DFT results

[DFT-PBEsol] wolframite-type MgMoO4 in P2/c: energy of formation = -2.39 eV per atom [observed: MgMoO4 (C2/m): formation enthalpy -329.9 kcal/mol (298 K)]
[DFT-PBEsol] CuZnGaSe3 in P1, ordered, space group Cm, 71% unlike pairs: volume = 21.9 Å³ per atom
[DFT-HSE06] KScIn2Br6 in R3, 3 GPa: calculated band gap = 3.27 eV
[rVV10] C32H22Br2O2 in P-1: calculated band gap = 2.36 eV
[revTPSS] In3S4 in Fd-3m (remark: doubtful: it includes the strain energy of another functional's geometry): energy of formation = -0.50 eV per atom
[DFT-HSE06] InVO4 in Cmcm: calculated smallest direct gap = 4.840 eV, hole mass (harmonic mean over directions) = 1.399 m_e
[DFT-PBEsol] hcp Co in P63/mmc: elastic constant C13 = 133.5 GPa, elastic constant C33 = 470.5 GPa, elastic constant C44 = 111.1 GPa, largest spin moment on one atom = 1.552 μB, Poisson's ratio (Hill average) = 0.291, longitudinal speed of sound in a polycrystal = 6.548 km/s [observed: C13 102.7 GPa (hcp, single crystal, 298 K), C33 358.1 GPa (single crystal, 300 K), C44 75.5 GPa (hexagonal, single crystal, adiabatic), ordered moment 1.71 μB (powder, for Co), Poisson's ratio 0.32 (single crystal, Voigt-Reuss average of measured single-crystal constants), longitudinal speed of sound 5.88 km/s (293 K)]
[DFT-PBEsol] AgGa5 in I4/mcm: density of states within about 0.4 eV of the Fermi level = 0.326 states/eV per atom
[DFT-PBEsol] Ba6Zn5O15 in R32: volume = 14.4 Å³ per atom
[vdW-DF-cx] VRu2Ga in P42/mmc (remark: doubtful: it includes the strain energy of another functional's geometry): energy of formation = -0.39 eV per atom
[rev-vdW-DF2] Ga3Se2S in P3m1, biaxial ε∥ = -0.75%, (0001) plane: calculated smallest direct gap = 0.918 eV
[DFT-r2SCAN] MnCo5Ga4 in P4/mmm (remark: doubtful: the cell isn't fully relaxed): elastic constant C13 = 139.8 GPa, elastic constant C33 = 283.7 GPa, elastic constant C44 = 125.6 GPa, largest spin moment on one atom = 3.345 μB, Poisson's ratio (Hill average) = 0.282, longitudinal speed of sound in a polycrystal = 5.796 km/s
[PET-MAD-S 1.6 (machine-learned potential)] CdInAsS in R3m (remark: without LO-TO splitting): top optical phonon = 267 cm⁻¹
[DFT-HSE06] CaGe2P2 in R-3m: density of states within about 0.2 eV of the Fermi level = 0.049 states/eV per atom
[DFT (LDA)] Kr in Im-3m, 4 GPa: volume = 29.8 Å³ per atom
[SevenNet-l3i5 (machine-learned potential)] RhCo4Ga5 in P4/mmm, under uniaxial strain of +1% in the [001] direction: volume = 12.5 Å³ per atom
[rev-vdW-DF2] ZrSn2PtS8 in P3m1, under uniaxial strain of +3% in the [1-100] direction (remark: doubtful): mean electron mass = 0.61 electron masses
[r2SCAN+D3(BJ)] NbMoSe4 in Amm2: volume = 21.3 Å³ per atom
[DFT-HSE06] TiHf2VO8 in C222, biaxial ε∥ = +2%, (100) plane: largest spin moment on one atom = 0.880 μB
[DFT-PBEsol] Hf3Mn2Co2 in C2/m: net moment = 0.96 μB per atom
[r2SCAN+D3(BJ)] SiSe2 in P-3m1: hole mass (harmonic mean over directions) = 0.369 m_e
[DFT-HSE06] H4MnSb3NS6 in R3: volume = 20.3 Å³ per atom
[r2SCAN+D4] CCl3F3Si in C2/m, 3 GPa: mean electron mass = 1.58 electron masses
[r2SCAN+SOC] Mo3IrN in Pm-3m, in the Cr3IrN lattice: calculated band gap = 0.00 eV